MgPt3O8 [R-3m, No. 166], neutral Cu at an interstitial site, cell size N_atoms = 48 | HSE06+D3(BJ) | calculated E_LUMO − E_HOMO 0.000 eV | net spin magnetisation per cell 1 Bohr magnetons | maximum local spin moment 0.598 Bohr magnetons
LaPtAuGa2 [P4/nmm] | GGA-PBEsol | Voigt–Reuss–Hill shear modulus 27.25 GPa | Hill Young's modulus EH 75.98 GPa | C11 169.4 GPa | C12 72.65 GPa | C13 108.1 GPa | C33 163.3 GPa
Co4PtNi3 [R3m, No. 160], (11-20)-oriented surface, t_film = 3.8 Å | GGA-PBEsol | average nearest-neighbor distance 2.325 angstrom | distance between the top and bottom atomic planes of the slab 2.764 angstrom | shortest interatomic distance d_min 2.194 angstrom
Ti3Ag [P4/nmm] | GGA-PBEsol | atomic volume 16.6 Å3/atom [measured: Ti3Ag (P4/mmm): volume 17.31 Å³/atom (diffraction)]
Au3TaSe4 [P-43m, No. 215], neutral Se on the Au site, cell size N_atoms = 32 | mTASK | net spin magnetisation per cell 1 Bohr magnetons | maximum local spin moment 0.361 Bohr magnetons
MgAu2F8 [P21/c, No. 14], Br dopant on a F site (site 1 of 4), 1-in-32 replacement | PET-MAD-S 1.6 (machine-learned potential) | substitution energy 2.19 eV
WAu19Sn4 [R3, No. 146] | r²SCAN | density of states within about 0.4 eV of the Fermi energy 0.349 states/eV per atom
IrCo2Al [P4/mmm, No. 123] | PBEsol+DMFT | calculated energy gap 0.00 eV
paolovite (Pd2Sn), (010)-oriented surface, t_film = 4.3 Å | r²SCAN | surface energy σ 1.22 J m⁻²
Au5Zn4Al [P4/mmm, No. 123], (110)-oriented surface, t_film = 6.7 Å | HISS (remark: doubtful) | density of states within about 0.2 eV of the Fermi energy 0.259 states/eV per atom
ordered SnS0.5Se1.5 [Cm, No. 8] | HSE06+D3 | calculated energy gap 1.54 eV
RuRh2Ga3 [P4/mmm, No. 123], (101)-oriented surface, t_film = 8.5 Å | r2SCAN+D3(BJ) | calculated energy gap 0.00 eV